First-principles data

WGe2 (space group I4/mmm, tetragonal), +2% (001) biaxial strain
functional: WC+SOC
density of states N(E) averaged over approximately EF ± 0.2 eV: 0.267 states/eV per atom
⟨vF⟩: 3.948 10⁵ m/s

CaGeBr4 (space group C2/m, monoclinic)
functional: vdW-DF2
remark: without LO-TO splitting
top zone-centre optical mode: 209 cm⁻¹

LaYAgZn (space group F-43m, cubic)
functional: hybrid DFT (HSE06)
minimum optical phonon frequency ω_min at the Γ point (imaginary modes negative): 73.16 cm⁻¹

Mg4CdS5 (space group R3m, rhombohedral)
functional: PBE0+SOC
theoretical Eg^dir: 4.006 eV

In7As5Sb2 (space group I-4m2)
functional: DFT (r2SCAN)
remark: without LO-TO splitting
top zone-centre optical mode: 218 cm⁻¹

Na2PdC2 (space group P-3m1, trigonal), under uniaxial strain of -1.2% in the [0001] direction
functional: hybrid DFT (HSE06)
remark: doubtful: the k-points may have missed a band edge, or a crossing of bands
theoretical E_gap: 1.6 eV
experiment: unstrained Na2PdC2 (P-3m1): smallest direct gap = 2.09 eV (powder, diffuse reflectance)

Ta3Rh5 (space group Cmmm, orthorhombic)
functional: WC
density of states N(E) averaged over approximately EF ± 0.2 eV: 0.807 states/eV per atom

NbMoRhAl (space group P4mm, tetragonal)
functional: hybrid DFT (HSE06)
remark: doubtful: it includes the strain energy of another functional's geometry
formation enthalpy: -0.5 eV/atom

BeZnS2 (space group Pmc2_1, orthorhombic)
functional: DFT (r2SCAN)
remark: doubtful
effective mass of electrons: 0.39 m_e

RbNa2H3 (space group Immm, orthorhombic), under uniaxial strain of +0.75% in the [001] direction
functional: PET-MAD-S 1.6 (machine-learned potential)
minimum optical phonon frequency ω_min at the Γ point (imaginary modes negative): 80.31 cm⁻¹

In3Al2As4Sb (space group R3m, rhombohedral)
functional: hybrid DFT (HSE06)
theoretical Eg^dir: 0.163 eV

AgTaPt2 (space group Pmm2, orthorhombic)
functional: PET-OMAD-S (machine-learned potential)
formation enthalpy: -0.3 eV/atom

K2LiScI2Br4 (space group I4/m), +1.5% biaxial strain in the (110) plane, other dimensions held
functional: hybrid DFT (HSE06)
theoretical Eg^dir: 4.141 eV

ZrTiClF5 (space group I4mm, tetragonal)
functional: SevenNet-l3i5 (machine-learned potential)
remark: not the ground state
atomic volume: 19 Å^3/atom

InAl3Sb4 (space group I-42m), +2% biaxial strain in the (100) plane
functional: DFT (r2SCAN)
remark: without LO-TO splitting
top zone-centre optical mode: 321 cm⁻¹

CaLaMg4As4 (space group C2/m, monoclinic)
functional: optPBE-vdW
theoretical E_gap: 0.0 eV

KInO2 (space group P6_3/mmc, hexagonal)
functional: PET-OMAD-S (machine-learned potential)
atomic volume: 14 Å^3/atom

LaMo2Ga2C (space group P4/mmm), on the lattice of LaMo2Si2C
functional: hybrid DFT (HSE06)
density of states N(E) averaged over approximately EF ± 0.2 eV: 0.342 states/eV per atom

BaCu2GeS3Se (space group P1, triclinic), +1% (100) biaxial strain
functional: r²SCAN+D3(BJ)
theoretical E_gap: 1.0 eV

Ba4SrAu2S7O (space group Cm, monoclinic), -1.5% (100) biaxial strain
functional: DFT-PBEsol
strain energy: 2.176 meV atom⁻¹
average in-plane stress (tensile positive): -0.940 GPa

Ge4Sn (space group C2/m, monoclinic)
functional: rev-vdW-DF2
remark: doubtful: it includes the strain energy of another functional's geometry
formation enthalpy: 0.0 eV/atom

W5Mo4 (space group I4/mmm, tetragonal), pressurized to 10 GPa
functional: DFT (r2SCAN)
atomic volume: 15 Å^3/atom

In5Ga2P5As2 (space group R3m)
functional: hybrid DFT (HSE06)
a: 4.127 Å
unit-cell edge length c: 70.95 Å
crystallographic density Dx: 4.846 g/cm3
avg. NN distance rNN: 2.487 Å
min. P–1NN distance: 2.366 Å
longest P bond length in the first coordination shell: 2.561 Å

LaAuSO2 (space group P2_1, monoclinic)
functional: HSE12
theoretical Eg^dir: 2.976 eV

Ti3Mo5 (space group P-4m2, tetragonal)
functional: DFT (r2SCAN)
phonon-limited in-plane resistivity ρab at room temperature: 21.84 uOhm cm
phonon-limited resistivity along the c axis at room temperature: 22.74 uOhm cm
λ: 0.750
electronic mean free path ℓ at room temperature: 3.181 nm

TiZn2Ga (space group P4/mmm, tetragonal)
functional: vdW-DF2
minimum optical phonon frequency ω_min at the Γ point (imaginary modes negative): 108.9 cm⁻¹

Cs2PoBr6 (space group Fm-3m, cubic)
functional: r²SCAN+rVV10
remark: doubtful: it includes the strain energy of another functional's geometry
formation enthalpy: -1.5 eV/atom

La2HfZn3In6 (space group C2/m)
functional: DFT-PBEsol
density of states N(E) averaged over approximately EF ± 0.4 eV: 0.428 states/eV per atom
G_VRH: 39.80 GPa
isotropic Young's modulus in the Voigt–Reuss–Hill (VRH) scheme: 100.1 GPa
highest phonon frequency at q = 0 for the cell used in the calculation: 181.1 cm⁻¹
mixing energy relative to HfZnIn2 and LaZnIn2 in the P4/mmm structure: 13.42 meV atom⁻¹
Poisson's ratio (Voigt–Reuss–Hill average): 0.258

MgCd2Zn2S5 (space group Imm2, orthorhombic), +1% (001) biaxial strain
functional: DFT-PBEsol
minimum optical phonon frequency ω_min at the Γ point (imaginary modes negative): 44.23 cm⁻¹

VSi5C6 (space group P3m1)
functional: DFT-PBEsol
polycrystalline transverse sound velocity: 6.427 km s⁻¹
θD from elastic constants: 967.6 K

Sb2O2Se (space group I4/mmm, tetragonal)
functional: hybrid DFT (HSE06)
theoretical Eg^dir: 1.612 eV

TiReSeTe3 (space group P3m1)
functional: hybrid DFT (HSE06)
remark: doubtful
total magnetic moment per atom: 0.0 μB/atom